DFT results

formula; space group; case; functional; remark; result; observed
Mg₂ZrTiO₆; P4/mmm; -; DFT (PBEsol); -; "arithmetic mean of the Voigt and Reuss shear moduli 78.85 GPa; polycrystalline Young's modulus (Hill) 206.2 GPa; elastic modulus C11 281.6 GPa; elastic modulus C12 168.7 GPa; elastic modulus C13 91.05 GPa"; -
MnFeNi₂; Pmmm; biaxial ε_∥ = -2%, (001) plane; PET-OMat-S (machine-learned potential); doubtful: it relaxed to a cell whose proportions differ from the given one's by over 8%; "energy relative to the unstrained structure 8.399 meV per atom; average in-plane stress (tensile positive) -5.669 GPa"; -
Ta₃SnS₆; P6₃/mcm; -; MACE-MPA-0 (machine-learned potential); -; mean atomic volume 22 A^3/atom; -
NbSe₂; -; nanosheet, +1% in-plane uniaxial strain perpendicular to the shortest lattice vector; optB88-vdW; without LO-TO splitting; highest Γ-point phonon frequency 282 cm^-1; -
ordered Cd₀.₅Hg₀.₅Te; R3m; -; DFT (PBE); -; heat of formation -0.3 eV/atom; -
ordered Hf₀.₇₅Zr₀.₂₅O₂; P4̄2m; biaxial ε_∥ = +2%, (001) plane; PET-MAD-S 1.6 (machine-learned potential); -; mean atomic volume 12 A^3/atom; -
Ni; -; -; DFT (PBE); -; "elastic modulus C12 158.7 GPa; elastic modulus C44 129.9 GPa; largest atomic spin magnetic moment 0.627 μ_B; Voigt-Reuss-Hill Poisson ratio ν_VRH 0.295; polycrystalline longitudinal sound velocity 5.997 km/s; aggregate shear-wave velocity V_S 3.236 km/s"; C12 147 GPa (fcc, single crystal), C44 125 GPa (single crystal, 300 K), ordered moment 0.6 μB (for Ni, reduced to saturation at 0 K), Poisson's ratio 0.312 (293 K, unmagnetised, soft), longitudinal speed of sound 5700 m/s (293 K), transverse speed of sound 3000 m/s (298 K)
Au; -; -; EAM (force field); -; mean atomic volume 17 A^3/atom; volume 16.96 Å³/atom (diffraction)
L12 NbCo₃; -; -; PET-OMat-S (machine-learned potential); without LO-TO splitting; highest Γ-point phonon frequency 245 cm^-1; -
ZnTe; -; ε_[110] = -1.5%, uniaxial; PBE+D3(BJ); -; "energy relative to the unstrained structure 1.503 meV per atom; uniaxial stress (+ tensile, − compressive) -0.995 GPa"; -
MnNiSbI; P3m1; in the unit cell of FeNiSbI; DFT-LDA; -; "density of states N(E) averaged over approximately E_F ± 0.2 eV 0.567 states/eV per atom; average Fermi velocity 3.772 10⁵ m/s; spin polarization near E_F -13.76 %; largest atomic spin magnetic moment 3.342 μ_B"; -
Sb₃B₅As₈; Pm; -; r2SCAN meta-GGA; -; average Sb-site bond length (first coordination sphere) 2.771 angstrom; -
In4GaAlAs6; Cm; at 2 GPa; MACE-MPA-0 (machine-learned potential); -; mean atomic volume 27 A^3/atom; -
BiInSb2Te6; -; sheet, +2.4% biaxial strain in its plane; DFT (PBEsol); -; "average nearest-neighbor distance ⟨d_NN⟩ 2.992 angstrom; geometric thickness (center to center of the outermost atoms) 7.142 angstrom; shortest Bi–X distance (X in the first shell) 3.007 angstrom; maximum distance from Bi to its first-shell neighbors 3.248 angstrom"; -
In₃P₂As; Imm2; -; r2SCAN+D3(BJ)-ATM; doubtful; ε(0) 13; -
Ba₂LaSbO₆; R3̄; -; DFT (PBE); -; "elastic modulus C13 81.87 GPa; elastic modulus C33 163.7 GPa"; -
NbWTa2S3Te3Se2; P3m1; -3% biaxial strain in the (0001) plane, other dimensions held; rVV10; doubtful; energy relative to the unstrained structure 23.96 meV per atom; -
K2BaSi4; Ima2; -; HSEsol; -; calculated direct gap E_g,dir 1.844 eV; -
WPt₃Te₈; Imm2; -; PET-OMAD-S (machine-learned potential); doubtful: it includes the strain energy of another functional's geometry; heat of formation 0.0 eV/atom; -
ordered Ge₀.₅Si₀.₅O₂; Cmmm; ε_[010] = +2%, uniaxial; optB88-vdW; -; calculated direct gap E_g,dir 2.438 eV; -
beta-K₂CO₃; -; -; HSE06@PBE; -; calculated direct gap E_g,dir 5.849 eV; -
ordered Cd₀.₆Hg₀.₄S; I4̄m2; -; LDA (VWN); -; calculated bandgap 0.2 eV; -
In₂Ga₂SSe₃; P3m1; 0.5 GPa; r2SCAN+D3(BJ); -; mean atomic volume 26 A^3/atom; -
Li₂RhAl; F4̄3m; -; DFT (PBE); -; "density of states N(E) averaged over approximately E_F ± 0.2 eV 0.328 states/eV per atom; average Fermi velocity 7.887 10⁵ m/s"; -
NaLiSb₂F₁₂; R3̄m; -; RPBE; -; average electron effective mass 1.15 m_e; -
TaSbBr; -; nanosheet, in the unit cell of TaAsBr; DFT (PBE); -; frequency of the lowest Γ-point optical mode (negative values denote imaginary frequencies) 67.08 cm^-1; -
NbP; I4₁md; biaxial ε_∥ = +3%, (110) plane; SevenNet-0 (machine-learned potential); -; frequency of the lowest Γ-point optical mode (negative values denote imaginary frequencies) 110.8 cm^-1; -
KO₃Br; R3m; -; r2SCAN+D3(BJ); -; calculated bandgap 4.1 eV; -
Al₂PBr; R3m; -; PBE+D3(BJ); -; frequency of the lowest Γ-point optical mode (negative values denote imaginary frequencies) 49.31 cm^-1; -
Ir₃Pt; Cmmm; ε_[100] = +2.4%, uniaxial; PET-OMAD-S (machine-learned potential); -; mean atomic volume 14 A^3/atom; -
pyrochlore Cd₂Sb₂O₇; -; -; MACE-MPA-0 (machine-learned potential); -; mean atomic volume 13 A^3/atom; -
Mg₄AlNbO₈; I4̄; [001]–[100] shear strain: +1.12%; DFT (PBE); -; "energy relative to the unstrained structure 0.272 meV per atom; stress in shear 0.606 GPa"; -